Relaxed structures from a DFT study of Ir on B's site in BP (F-43m)

They can include metastable forms and reference structures, such as a clean host or a free molecule. Learned potentials proposed many of the starting structures, and made any amorphous part.

A periodic cell (B26IrP27), relaxed in r2SCAN with forces of up to 0.50 eV/Å left:
54
Lattice="-6.8043 0 6.8043 0 6.8043 6.8043 -6.8043 6.8043 0" pbc="T T T"
B -2.345 2.349 0.037
B -4.465 4.465 0.033
B -4.545 2.257 2.308
B -6.806 4.543 2.262
B -2.255 4.547 2.308
B -9.066 6.804 2.265
B -4.542 6.805 2.263
P -3.401 3.403 3.419
P -5.675 5.676 3.393
P -7.931 7.933 3.393
B -6.832 2.32 4.534
B -9.069 4.539 4.546
B -4.544 4.546 4.547
B -11.302 6.779 4.542
B -6.803 6.804 4.541
B -2.307 6.829 4.538
B -9.062 9.063 4.545
B -4.537 9.07 4.546
B -6.772 11.293 4.539
P -5.681 3.417 5.671
P -7.935 5.674 5.672
P -3.412 5.682 5.672
P -10.193 7.927 5.672
P -5.672 7.935 5.671
P -7.925 10.191 5.67
B -4.528 2.276 6.786
B -6.807 4.545 6.822
B -2.273 4.527 6.786
B -9.065 6.801 6.822
B -4.541 6.81 6.821
B -6.799 9.064 6.822
P -7.942 3.416 7.948
P -10.193 5.663 7.947
P -3.413 7.945 7.948
P -10.205 10.206 7.933
P -5.663 10.194 7.948
P -5.672 5.676 7.952
P -7.933 7.934 7.952
P -12.434 7.978 7.968
P -7.974 12.432 7.968
B -6.803 6.805 9.105
B -13.604 9.068 9.069
B -9.072 9.076 9.078
B -11.337 11.337 9.077
P -7.921 5.682 10.248
P -10.223 7.939 10.189
P -5.684 7.928 10.248
P -12.471 10.185 10.187
P -7.936 10.231 10.185
P -10.19 12.472 10.191
P -8.173 8.19 12.405
P -12.258 12.246 12.426
P -10.208 10.211 12.48
Ir -6.813 6.814 13.358

A periodic cell (B26IrP27, charge +2), relaxed in r2SCAN with forces of up to 0.11 eV/Å left:
54
Lattice="-6.8043 0 6.8043 0 6.8043 6.8043 -6.8043 6.8043 0" pbc="T T T"
Ir -6.813 6.796 0.073
B -2.309 0.024 2.288
B -0.032 2.295 2.289
B -2.279 4.525 2.257
B -4.513 6.765 2.288
P -3.412 3.394 3.387
P -5.687 5.667 3.4
P -7.94 7.927 3.4
B -4.536 0.022 4.513
B -2.276 2.261 4.525
B -4.547 4.528 4.525
B -0.03 4.519 4.513
B -6.814 6.797 4.533
B -2.286 6.767 4.513
B -4.546 9.065 4.537
P -5.688 3.41 5.655
P -7.946 5.664 5.657
P -3.429 5.669 5.655
P -10.198 7.924 5.656
P -5.681 7.929 5.657
P -7.939 10.183 5.655
B -4.517 2.288 6.756
B -6.814 4.535 6.797
B -2.304 4.502 6.755
B -9.077 6.794 6.797
B -4.55 6.799 6.797
B -6.812 9.059 6.797
B -2.299 9.086 6.793
B -4.524 11.31 6.793
P -7.948 3.404 7.913
P -10.206 5.658 7.912
P -5.683 5.668 7.92
P -7.944 7.925 7.92
P -3.422 7.935 7.913
P -5.679 10.189 7.913
P -10.215 10.199 7.952
P -12.323 8.093 8.083
P -8.109 12.305 8.082
B -4.556 4.538 9.066
B -6.813 6.797 9.059
B -9.071 9.055 9.066
B -4.544 9.068 9.061
B -6.79 11.299 9.093
P -7.944 5.662 10.176
P -10.206 7.944 10.205
P -5.683 7.93 10.176
P -12.473 10.21 10.205
P -7.958 10.188 10.205
P -10.225 12.453 10.205
B -6.792 9.075 11.317
B -9.08 11.332 11.342
P -8.06 8.042 12.348
P -12.37 12.355 12.348
P -10.215 10.198 12.461

A periodic cell (B26IrP27, charge -2), relaxed in r2SCAN with forces of up to 0.50 eV/Å left:
54
Lattice="-6.8043 0 6.8043 0 6.8043 6.8043 -6.8043 6.8043 0" pbc="T T T"
B -4.49 4.488 0.008
B -6.806 4.542 2.279
B -9.045 6.786 2.275
B -4.546 6.809 2.277
B -6.787 9.052 2.277
P -3.395 3.396 3.399
P -5.666 5.667 3.399
P -7.927 7.929 3.399
B -9.068 4.529 4.546
B -11.292 6.784 4.508
B -4.526 9.069 4.546
B -4.529 4.532 4.552
B -6.796 6.798 4.55
B -9.064 9.065 4.552
P -5.669 3.39 5.665
P -7.935 5.662 5.672
P -3.385 5.672 5.668
P -10.208 7.927 5.668
P -5.658 7.935 5.672
P -7.926 10.207 5.666
B -9.098 2.301 6.808
B -6.798 4.527 6.816
B -9.071 6.796 6.816
B -4.523 6.8 6.817
B -11.348 9.056 6.816
B -6.795 9.07 6.816
B -9.051 11.345 6.816
P -7.933 3.38 7.937
P -10.217 5.659 7.936
P -5.663 5.666 7.944
P -7.931 7.931 7.945
P -3.374 7.935 7.934
P -10.201 10.201 7.935
P -5.658 10.215 7.939
P -12.476 7.932 7.992
P -7.918 12.466 7.991
B -9.053 4.543 9.072
B -6.796 6.798 9.097
B -9.066 9.069 9.085
B -4.538 9.051 9.072
B -11.333 11.334 9.086
P -7.937 5.66 10.224
P -10.214 7.923 10.191
P -5.657 7.938 10.224
P -12.476 10.185 10.194
P -7.922 10.215 10.195
P -10.182 12.48 10.191
B -9.106 6.817 11.311
B -6.816 9.11 11.312
B -13.585 11.291 11.312
P -8.137 8.151 12.32
P -12.249 12.239 12.315
P -10.197 10.199 12.489
Ir -6.79 6.792 13.343

A periodic cell (B26IrP27, charge -1, atomic moments summing to 0.6 μB), relaxed in r2SCAN with forces of up to 0.37 eV/Å left:
54
Lattice="-6.8043 0 6.8043 0 6.8043 6.8043 -6.8043 6.8043 0" pbc="T T T"
B -2.32 2.326 0.021
B -4.484 4.482 0.019
B -4.545 2.258 2.29
B -6.81 4.546 2.276
B -9.06 6.799 2.276
B -4.548 6.811 2.275
B -6.797 9.064 2.277
P -3.401 3.403 3.412
P -5.673 5.674 3.403
P -7.934 7.936 3.403
B -6.826 2.317 4.523
B -9.073 4.536 4.55
B -11.298 6.784 4.525
B -2.309 6.826 4.524
B -4.534 9.074 4.55
B -6.78 11.294 4.524
B -4.538 4.542 4.555
B -6.803 6.805 4.55
B -9.068 9.069 4.555
P -5.678 3.406 5.674
P -7.939 5.671 5.675
P -3.401 5.68 5.675
P -10.206 7.93 5.675
P -5.668 7.939 5.676
P -7.929 10.205 5.674
B -4.542 2.266 6.809
B -6.806 4.539 6.822
B -9.072 6.802 6.823
B -4.535 6.809 6.823
B -6.801 9.071 6.822
B -9.066 11.344 6.809
P -7.942 3.401 7.945
P -10.211 5.666 7.944
P -3.396 7.945 7.945
P -10.206 10.207 7.939
P -5.665 10.21 7.945
P -5.67 5.673 7.952
P -7.936 7.937 7.952
P -12.463 7.958 7.989
P -7.948 12.457 7.989
B -9.062 4.549 9.094
B -6.803 6.805 9.102
B -9.073 9.076 9.087
B -11.338 11.338 9.086
P -7.932 5.675 10.238
P -10.224 7.933 10.194
P -5.674 7.936 10.238
P -12.48 10.187 10.193
P -7.931 10.228 10.193
P -10.187 12.481 10.194
P -8.156 8.171 12.362
P -12.26 12.249 12.366
P -10.206 10.208 12.491
Ir -6.805 6.806 13.355

A periodic cell (B63IrP64), relaxed in r2SCAN with forces of up to 0.21 eV/Å left:
128
Lattice="-9.0723 0 9.0723 0 9.0723 9.0723 -9.0723 9.0723 0" pbc="T T T"
B -6.802 4.532 2.268
B -2.258 4.516 2.262
B -9.065 6.787 2.294
B -4.523 6.791 2.271
B -11.346 9.078 2.285
B -6.724 9.057 2.347
B -9.054 11.337 2.3
P -3.398 3.394 3.401
P -5.666 5.666 3.405
P -7.926 7.933 3.421
P -10.196 10.202 3.416
B -4.535 0.007 4.536
B -4.532 4.526 4.538
B -11.338 6.802 4.539
B -6.8 6.791 4.548
B -2.265 6.795 4.53
B -9.065 9.064 4.547
B -4.552 9.07 4.519
B -11.335 11.335 4.54
B -6.798 11.337 4.543
B -9.074 13.609 4.54
P -5.67 3.395 5.672
P -7.938 5.661 5.674
P -3.401 5.669 5.671
P -10.203 7.935 5.675
P -5.669 7.938 5.669
P -12.47 10.207 5.674
P -7.935 10.207 5.675
P -10.204 12.475 5.674
B -2.369 9.055 6.699
B -6.789 0.008 6.796
B -6.808 4.517 6.812
B -13.608 6.805 6.806
B -9.07 6.795 6.807
B -4.539 6.796 6.806
B -11.337 9.067 6.807
B -6.803 9.066 6.806
B -13.603 11.335 6.808
B -9.069 11.338 6.807
B -4.545 11.336 6.797
B -11.335 13.609 6.808
B -6.807 13.613 6.807
P -7.946 3.378 7.945
P -10.205 5.663 7.938
P -5.674 5.664 7.936
P -12.469 7.935 7.941
P -7.937 7.935 7.938
P -3.406 7.94 7.929
P -14.729 10.202 7.946
P -10.204 10.206 7.939
P -5.672 10.206 7.936
P -12.47 12.475 7.939
P -7.937 12.476 7.939
P -10.2 14.745 7.943
Ir -9.162 0.213 8.993
B -9.071 4.521 9.072
B -15.856 6.794 9.077
B -11.336 6.795 9.073
B -6.804 6.796 9.072
B -13.598 9.064 9.078
B -9.071 9.067 9.072
B -4.537 9.067 9.068
B -15.847 11.334 9.089
B -11.337 11.338 9.074
B -6.803 11.337 9.072
B -2.326 11.379 9.065
B -13.604 13.608 9.07
B -9.068 13.607 9.074
B -4.553 13.62 9.072
B -11.341 15.873 9.072
P -10.197 3.378 10.197
P -12.469 5.661 10.205
P -7.938 5.663 10.205
P -14.724 7.934 10.217
P -10.205 7.935 10.205
P -5.671 7.937 10.204
P -12.469 10.206 10.207
P -7.938 10.206 10.205
P -3.404 10.205 10.2
P -14.726 12.485 10.214
P -10.204 12.476 10.206
P -5.671 12.476 10.204
P -12.478 14.741 10.206
P -7.936 14.743 10.207
P -10.234 16.941 10.288
P -16.844 10.222 10.377
B -9.071 6.796 11.338
B -4.536 6.803 11.34
B -11.337 9.067 11.339
B -6.804 9.068 11.338
B -13.602 11.336 11.344
B -9.071 11.337 11.339
B -4.535 11.334 11.337
B -15.873 13.606 11.344
B -11.335 13.612 11.337
P -10.207 5.664 12.468
P -12.474 7.938 12.473
P -7.939 7.937 12.472
P -14.713 10.204 12.503
P -10.207 10.207 12.47
P -5.673 10.208 12.47
P -17.002 12.486 12.493
P -12.472 12.481 12.468
P -7.939 12.476 12.471
P -14.741 14.744 12.474
P -10.203 14.742 12.48
P -12.482 17.008 12.484
B -6.804 6.802 13.607
B -9.075 9.068 13.604
B -11.347 11.338 13.596
B -6.805 11.335 13.606
B -13.607 13.608 13.608
B -9.072 13.621 13.59
P -10.214 7.94 14.733
P -12.529 10.2 14.685
P -7.943 10.207 14.735
P -14.746 12.481 14.746
P -10.207 12.507 14.701
P -17.012 14.742 14.737
P -12.476 14.746 14.743
P -14.733 17.009 14.732
B -9.078 11.384 15.809
B -9.071 6.803 15.872
B -11.343 13.609 15.871
P -10.493 10.394 16.711
P -12.511 12.505 17.007
P -14.738 14.743 17.011
P -16.939 16.951 16.978

A periodic cell (B63IrP64, charge -1, atomic moments summing to 0.6 μB), relaxed in r2SCAN with forces of up to 0.14 eV/Å left:
128
Lattice="-9.0723 0 9.0723 0 9.0723 9.0723 -9.0723 9.0723 0" pbc="T T T"
B -11.333 9.066 2.265
B -6.735 9.068 2.334
P -3.398 3.397 3.396
P -5.669 5.667 3.4
P -7.929 7.936 3.401
P -10.196 10.204 3.4
B -4.536 0.001 4.534
B -4.534 4.528 4.534
B -6.804 6.798 4.54
B -9.067 9.064 4.536
B -11.334 11.332 4.533
B -6.8 11.337 4.538
B -9.069 13.613 4.544
P -5.673 3.397 5.671
P -7.939 5.665 5.667
P -3.401 5.669 5.668
P -10.204 7.936 5.668
P -5.667 7.941 5.664
P -12.473 10.206 5.669
P -7.937 10.204 5.669
P -10.204 12.474 5.667
B -2.349 9.065 6.718
B -6.812 4.525 6.81
B -9.071 6.796 6.803
B -4.537 6.8 6.805
B -11.339 9.067 6.803
B -6.803 9.066 6.803
B -13.61 11.332 6.807
B -9.071 11.335 6.802
B -4.54 11.336 6.797
B -11.338 13.601 6.804
B -6.805 13.607 6.802
B -9.063 15.854 6.793
P -7.941 3.381 7.939
P -10.205 5.664 7.937
P -5.671 5.666 7.934
P -12.473 7.936 7.938
P -7.937 7.935 7.936
P -3.397 7.938 7.928
P -14.744 10.204 7.946
P -10.206 10.205 7.937
P -5.67 10.204 7.934
P -12.475 12.474 7.937
P -7.937 12.472 7.936
P -10.204 14.736 7.936
Ir -9.123 0.213 9.012
B -9.071 4.521 9.07
B -11.338 6.796 9.071
B -6.803 6.797 9.07
B -13.606 9.065 9.074
B -9.071 9.067 9.071
B -4.533 9.065 9.066
B -11.34 11.336 9.072
B -6.802 11.334 9.07
B -15.838 11.36 9.091
B -13.6 13.612 9.072
B -9.07 13.6 9.071
B -4.552 13.619 9.068
B -11.345 15.856 9.076
B -6.787 15.851 9.063
P -10.202 3.383 10.2
P -12.474 5.666 10.204
P -7.938 5.663 10.203
P -14.741 7.937 10.211
P -10.206 7.935 10.204
P -5.668 7.936 10.202
P -12.474 10.205 10.205
P -7.938 10.205 10.203
P -3.396 10.204 10.194
P -14.721 12.493 10.205
P -10.206 12.473 10.204
P -5.669 12.473 10.202
P -12.48 14.736 10.2
P -7.935 14.736 10.204
P -10.226 16.925 10.248
P -16.832 10.291 10.39
B -11.331 4.525 11.331
B -13.603 6.798 11.337
B -9.072 6.797 11.338
B -11.339 9.067 11.338
B -6.803 9.067 11.338
B -13.604 11.337 11.342
B -9.072 11.335 11.339
B -4.532 11.33 11.333
B -15.872 13.608 11.343
B -11.338 13.608 11.337
B -6.803 13.599 11.338
B -13.607 15.872 11.337
B -18.123 11.362 11.38
B -9.073 15.852 11.353
P -10.207 5.666 12.471
P -12.479 7.941 12.474
P -7.939 7.936 12.472
P -14.715 10.201 12.499
P -10.207 10.204 12.471
P -5.671 10.208 12.47
P -17.01 12.495 12.495
P -12.471 12.475 12.469
P -7.941 12.476 12.473
P -14.74 14.744 12.473
P -10.201 14.739 12.475
P -12.478 17.01 12.475
B -11.338 6.8 13.603
B -13.618 9.08 13.597
B -9.075 9.066 13.608
B -11.343 11.336 13.601
B -6.808 11.332 13.608
B -13.607 13.605 13.607
B -9.078 13.62 13.589
B -15.877 15.873 13.606
B -11.337 15.874 13.605
P -10.213 7.938 14.742
P -12.516 10.198 14.697
P -7.946 10.206 14.744
P -14.744 12.474 14.742
P -10.202 12.503 14.706
P -17.013 14.736 14.733
P -12.473 14.744 14.739
P -14.738 17.009 14.736
B -9.084 11.383 15.817
B -11.341 13.608 15.871
B -13.607 15.874 15.875
B -15.875 18.14 15.877
P -10.462 10.387 16.752
P -12.507 12.504 17.009
P -14.736 14.737 17.009
P -16.966 16.921 16.982
B -11.396 11.384 18.129

A periodic cell (B63IrP64), relaxed in r2SCAN with forces of up to 0.22 eV/Å left:
128
Lattice="-9.0723 0 9.0723 0 9.0723 9.0723 -9.0723 9.0723 0" pbc="T T T"
B -2.338 2.34 0.011
B -4.553 4.555 0.001
B -6.771 6.773 0.008
B -4.531 2.262 2.267
B -6.797 4.527 2.273
B -9.06 6.768 2.303
B -4.525 6.798 2.273
B -11.342 9.065 2.285
B -6.769 9.063 2.301
B -9.065 11.34 2.283
P -3.396 3.396 3.402
P -5.664 5.664 3.407
P -7.93 7.929 3.415
P -10.196 10.197 3.41
B -4.535 0.003 4.536
B -6.803 2.263 4.539
B -4.53 4.531 4.541
B -0.001 4.535 4.535
B -9.069 4.554 4.518
B -11.338 6.803 4.537
B -6.798 6.799 4.545
B -9.065 9.065 4.544
B -4.554 9.07 4.517
B -11.334 11.335 4.537
B -6.802 11.339 4.538
P -5.668 3.397 5.674
P -7.936 5.666 5.671
P -3.396 5.668 5.674
P -10.203 7.933 5.674
P -5.666 7.936 5.67
P -12.469 10.204 5.673
P -7.934 10.203 5.674
P -10.202 12.471 5.673
B -9.057 2.34 6.732
B -2.346 9.06 6.725
B -11.342 4.542 6.801
B -6.803 4.532 6.809
B -13.607 6.806 6.806
B -9.069 6.799 6.807
B -4.533 6.803 6.81
B -15.86 9.068 6.802
B -11.336 9.069 6.806
B -6.801 9.068 6.806
B -13.606 11.336 6.808
B -9.068 11.338 6.806
B -4.544 11.342 6.8
B -11.335 13.606 6.808
B -6.804 13.609 6.805
B -9.067 15.864 6.805
P -7.938 3.396 7.941
P -10.204 5.667 7.938
P -5.669 5.668 7.936
P -12.468 7.934 7.94
P -7.936 7.935 7.938
P -3.399 7.939 7.939
P -14.732 10.198 7.947
P -10.203 10.204 7.94
P -5.67 10.204 7.938
P -12.47 12.471 7.94
P -7.934 12.471 7.94
P -10.197 14.735 7.946
B -9.071 4.531 9.072
B -4.536 4.534 9.07
B -11.336 6.8 9.074
B -6.802 6.801 9.072
B -13.598 9.066 9.077
B -9.069 9.069 9.073
B -4.534 9.071 9.072
B -15.858 11.341 9.08
B -11.337 11.338 9.074
B -6.801 11.338 9.074
B -9.065 13.601 9.078
B -11.34 15.861 9.078
P -10.203 3.396 10.204
P -12.472 5.666 10.207
P -7.937 5.666 10.206
P -14.727 7.929 10.212
P -10.204 7.935 10.207
P -5.669 7.937 10.206
P -12.468 10.203 10.209
P -7.936 10.205 10.207
P -3.397 10.203 10.202
P -14.731 12.478 10.209
P -10.203 12.47 10.208
P -5.667 12.471 10.207
P -12.481 14.732 10.207
P -7.929 14.73 10.213
P -16.912 10.22 10.301
P -10.225 16.911 10.305
B -11.334 4.531 11.34
B -9.07 6.801 11.341
B -4.535 6.804 11.34
B -11.336 9.069 11.342
B -6.803 9.071 11.341
B -13.605 11.338 11.34
B -9.069 11.338 11.342
B -15.875 13.608 11.341
B -11.338 13.608 11.339
P -10.206 5.668 12.474
P -12.471 7.936 12.477
P -7.938 7.937 12.475
P -14.733 10.203 12.482
P -10.205 10.205 12.474
P -5.67 10.207 12.473
P -17.006 12.478 12.484
P -12.473 12.474 12.47
P -7.936 12.472 12.476
P -14.741 14.741 12.475
P -10.204 14.732 12.483
P -12.48 17.007 12.483
B -11.334 6.803 13.61
B -6.804 6.804 13.609
B -9.072 9.072 13.61
B -11.343 11.343 13.599
B -13.608 13.608 13.608
P -10.205 7.939 14.744
P -12.517 10.198 14.698
P -7.94 10.205 14.745
P -14.745 12.474 14.743
P -10.2 12.515 14.699
P -17.009 14.734 14.736
P -12.474 14.744 14.743
P -14.733 17.009 14.735
P -10.493 10.488 16.717
P -12.517 12.515 17.015
P -14.734 14.734 17.012
P -16.919 16.922 16.993
Ir -9.225 9.232 18.003

A periodic cell (B63IrP64, charge +2), relaxed in r2SCAN with forces of up to 0.15 eV/Å left:
128
Lattice="-9.0723 0 9.0723 0 9.0723 9.0723 -9.0723 9.0723 0" pbc="T T T"
B -2.302 2.302 0.017
B -4.537 4.537 0.013
B -6.772 6.772 0.015
B -2.3 0.015 2.3
B -4.539 2.272 2.271
B -0.017 2.302 2.301
B -6.802 4.534 2.271
B -2.271 4.54 2.271
B -9.059 6.773 2.299
B -4.533 6.802 2.27
B -6.772 9.058 2.3
P -3.403 3.403 3.402
P -5.67 5.671 3.401
P -7.941 7.939 3.417
P -10.206 10.204 3.417
B -4.535 0.013 4.535
B -6.802 2.272 4.532
B -2.272 2.272 4.538
B -9.061 4.537 4.535
B -4.537 4.538 4.536
B -0.013 4.536 4.536
B -11.339 6.806 4.542
B -6.802 6.802 4.539
B -2.271 6.802 4.532
B -9.073 9.072 4.543
B -4.537 9.061 4.536
B -6.805 11.34 4.542
P -5.671 3.402 5.67
P -7.938 5.672 5.672
P -3.402 5.671 5.67
P -10.206 7.939 5.675
P -5.673 7.937 5.672
P -12.472 10.207 5.672
P -7.939 10.205 5.675
P -10.207 12.472 5.672
B -6.771 0.015 6.77
B -9.057 2.303 6.77
B -4.534 2.272 6.801
B -11.34 4.543 6.804
B -6.802 4.54 6.801
B -2.271 4.534 6.801
B -13.602 6.805 6.804
B -9.071 6.806 6.804
B -4.54 6.802 6.801
B -0.015 6.771 6.771
B -11.34 9.074 6.804
B -6.805 9.071 6.805
B -2.302 9.056 6.771
B -9.074 11.34 6.804
B -4.542 11.34 6.805
B -6.805 13.602 6.805
P -7.939 3.418 7.94
P -10.206 5.676 7.938
P -5.672 5.672 7.938
P -12.469 7.939 7.938
P -7.939 7.939 7.939
P -3.418 7.939 7.94
P -14.727 10.204 7.939
P -10.205 10.206 7.939
P -5.676 10.206 7.938
P -12.472 12.472 7.938
P -7.939 12.469 7.938
P -10.205 14.727 7.94
B -6.771 2.302 9.057
B -9.072 4.545 9.072
B -4.535 4.537 9.061
B -11.34 6.805 9.073
B -6.805 6.805 9.07
B -2.3 6.773 9.059
B -13.6 9.073 9.072
B -9.072 9.073 9.072
B -4.544 9.072 9.072
B -11.34 11.34 9.07
B -6.805 11.34 9.073
B -9.073 13.601 9.072
P -10.204 3.419 10.205
P -12.472 5.672 10.207
P -7.938 5.676 10.206
P -14.727 7.94 10.204
P -10.205 7.939 10.205
P -5.676 7.938 10.206
P -12.469 10.206 10.205
P -7.939 10.206 10.205
P -3.418 10.203 10.205
P -14.72 12.497 10.216
P -10.206 12.469 10.205
P -5.673 12.472 10.207
P -12.496 14.721 10.217
P -7.941 14.727 10.204
P -16.872 10.347 10.345
P -10.342 16.877 10.34
B -6.804 4.543 11.339
B -9.074 6.805 11.339
B -4.542 6.805 11.339
B -11.34 9.071 11.339
B -6.805 9.074 11.339
B -13.602 11.341 11.339
B -9.071 11.34 11.339
B -11.34 13.602 11.339
P -10.207 5.672 12.472
P -12.472 7.938 12.472
P -7.938 7.938 12.468
P -14.721 10.218 12.495
P -10.206 10.206 12.468
P -5.672 10.207 12.472
P -16.999 12.496 12.496
P -12.474 12.474 12.474
P -7.938 12.473 12.472
P -14.741 14.741 12.475
P -10.218 14.721 12.495
P -12.496 16.999 12.495
B -6.805 6.805 13.601
B -9.072 9.072 13.599
B -11.34 11.34 13.602
B -13.609 13.608 13.609
P -10.204 7.939 14.726
P -12.496 10.217 14.721
P -7.94 10.204 14.726
P -14.742 12.474 14.742
P -10.216 12.497 14.72
P -16.998 14.72 14.72
P -12.475 14.741 14.741
P -14.719 16.999 14.719
P -10.348 10.349 16.869
P -16.872 16.872 16.871
P -12.496 12.496 16.999
P -14.72 14.72 16.998
Ir -9.069 9.072 18.137

A periodic cell (B63IrP64, charge -1, atomic moments summing to 0.6 μB), relaxed in r2SCAN with forces of up to 0.15 eV/Å left:
128
Lattice="-9.0723 0 9.0723 0 9.0723 9.0723 -9.0723 9.0723 0" pbc="T T T"
P -3.398 3.395 3.398
P -5.668 5.664 3.402
P -7.93 7.933 3.404
P -10.195 10.2 3.399
B -4.534 4.53 4.536
B -6.803 6.8 4.54
B -9.067 9.067 4.536
B -11.334 11.333 4.532
P -5.672 3.395 5.672
P -7.938 5.664 5.668
P -3.399 5.667 5.67
P -10.204 7.934 5.669
P -5.666 7.936 5.667
P -12.473 10.203 5.669
P -7.936 10.203 5.669
P -10.203 12.471 5.668
B -6.807 4.53 6.809
B -9.07 6.8 6.804
B -4.534 6.803 6.807
B -11.339 9.069 6.803
B -6.802 9.069 6.803
B -13.611 11.332 6.808
B -9.07 11.338 6.802
B -4.542 11.342 6.798
B -11.337 13.604 6.804
B -6.805 13.609 6.802
B -9.063 15.851 6.789
P -7.94 3.386 7.94
P -10.204 5.665 7.937
P -5.668 5.666 7.936
P -12.473 7.934 7.939
P -7.936 7.934 7.936
P -3.394 7.938 7.932
P -14.746 10.198 7.945
P -10.205 10.203 7.936
P -5.668 10.202 7.936
P -12.474 12.471 7.938
P -7.936 12.47 7.937
P -10.201 14.734 7.938
Ir -9.149 0.179 8.984
B -9.072 4.526 9.07
B -11.339 6.8 9.071
B -6.803 6.8 9.07
B -13.607 9.067 9.074
B -9.071 9.069 9.07
B -4.531 9.069 9.067
B -11.34 11.338 9.072
B -6.802 11.337 9.07
B -15.846 11.357 9.086
B -13.603 13.613 9.074
B -9.069 13.602 9.072
B -6.779 15.843 9.069
B -11.341 15.857 9.077
P -10.202 3.386 10.201
P -12.475 5.663 10.202
P -7.938 5.664 10.203
P -14.741 7.933 10.209
P -10.206 7.934 10.206
P -5.667 7.936 10.202
P -12.473 10.202 10.205
P -7.937 10.204 10.205
P -3.391 10.201 10.197
P -14.723 12.489 10.205
P -10.204 12.47 10.204
P -5.666 12.47 10.202
P -12.477 14.735 10.2
P -7.932 14.73 10.207
P -10.225 16.914 10.266
P -16.868 10.284 10.359
B -11.334 4.53 11.333
B -6.801 4.539 11.341
B -13.603 6.8 11.337
B -9.072 6.8 11.338
B -4.532 6.805 11.337
B -11.34 9.069 11.339
B -6.803 9.069 11.338
B -13.604 11.34 11.34
B -9.072 11.338 11.339
B -4.53 11.331 11.333
B -11.338 13.61 11.336
B -6.801 13.599 11.339
B -11.334 18.131 11.342
B -15.821 9.075 11.393
B -18.128 11.364 11.376
B -9.068 15.844 11.362
P -10.206 5.665 12.473
P -12.476 7.936 12.474
P -7.94 7.937 12.473
P -14.722 10.201 12.492
P -10.205 10.203 12.472
P -5.668 10.204 12.472
P -17.01 12.493 12.494
P -12.471 12.475 12.467
P -7.938 12.471 12.474
P -14.74 14.744 12.473
P -10.203 14.734 12.478
P -12.475 17.012 12.476
B -9.069 4.542 13.611
B -11.335 6.803 13.605
B -6.804 6.804 13.606
B -13.621 9.074 13.595
B -9.074 9.07 13.609
B -4.536 9.07 13.606
B -15.875 11.342 13.61
B -11.344 11.342 13.598
B -6.807 11.331 13.609
B -13.608 13.608 13.606
B -9.075 13.622 13.592
B -11.339 15.877 13.605
P -10.209 7.936 14.744
P -12.516 10.197 14.697
P -7.942 10.201 14.747
P -14.745 12.474 14.743
P -10.204 12.505 14.705
P -17.013 14.732 14.732
P -12.475 14.745 14.74
P -14.738 17.01 14.737
B -11.42 9.072 15.79
B -9.073 11.394 15.814
B -11.343 13.614 15.871
B -13.609 15.877 15.875
B -15.872 18.13 15.875
P -10.462 10.421 16.752
P -12.511 12.508 17.011
P -14.736 14.733 17.012
P -16.95 16.904 16.975
B -11.402 11.397 18.137
B -13.624 13.623 18.137
